Computed values

- C5H6N2O5 (space group #2), at p = 3 GPa: rVV10 volume 8.0 Å³ per atom [experiment: C5H6N2O5 (P-1) at ambient pressure: volume 9.51 Å³/atom (298 K, diffraction)]
- Sc9Al3N2 (space group #164), -1.5% (0001) biaxial strain: mBEEF density of states within about 0.4 eV of the Fermi level 0.757 states/eV per atom